* orthorhombic dibarium germanate (Ba2GeO4) (Fddd): r2SCAN meta-GGA computed E_gap 4.27 eV
* B20 PtAl (P213): LDA (VWN) computed E_gap 0.00 eV; vs measured: band gap 0 eV (cubic chiral B20 (FeSi type), metallic, no gap)
* rhombohedral Sn3CdSSe3 (R3m): HSE06 hybrid DFT (remark: doubtful: the cells may differ in a second way, such as a distortion that only some of them made, so their differences needn't come from the stated change) computed E_gap 0.35 eV
* NaIn2GaCl4 (P2/m): Hartree-Fock computed E_gap 6.80 eV
* chalcopyrite silver indium ditelluride: DFT-LDA (remark: doubtful: the gap is so narrow that the bands may be crossed or inverted) computed E_gap 0.06 eV; vs measured: band gap 0.96 eV
* orthorhombic zirconium disulphide (ZrS2) (Pbca): AM05 computed E_gap 0.95 eV; vs measured: ZrS2 (P-3m1): band gap 1.82 eV
* ZrTaB4 (P6/mmm), 2 + 2 superlattice: HSE06 hybrid DFT computed E_gap 0.00 eV
* tetragonal Sr2InO3F (P4/nmm), with the lattice vectors of Ba2InO3F: DFT (PBEsol) computed E_gap 1.71 eV
* monoclinic GaAl3P3Sb (Cm): r²SCANh computed E_gap 1.12 eV
* rhombohedral Sb2Se2Te (R3m), uniaxial ε_[1-100] = +2.4%, ε_⊥ = 0: HSE06+D3(BJ) computed E_gap 0.41 eV
* orthorhombic V2Pt (Fmmm), with the lattice vectors of V2Ni: HISS computed E_gap 0.00 eV
* tetragonal Ir5Pt3 (P4/mmm), at p = 2.5 GPa: HSE06 hybrid DFT computed E_gap 0.00 eV